Crystal & Space group & measured & Functional & Result \\
\hline
ordered GaSbTe2.5Se0.5 & P1 & - & HSE06 hybrid DFT & calculated smallest direct gap 1.560 eV \\
MoN & P63/mmc & MoN (P63mc): bulk modulus 345 GPa (powder, synchrotron X-ray diffraction in a diamond anvil cell) & SevenNet-0 (machine-learned potential) & bulk modulus B_0 345 GPa \\
BaSrSc4O8 & F-43m & - & r2SCAN meta-GGA & calculated smallest direct gap 4.290 eV \\
LiCr2IO6 & R3 & - & r2SCAN meta-GGA & maximum site-projected spin moment 2.767 μ_B \\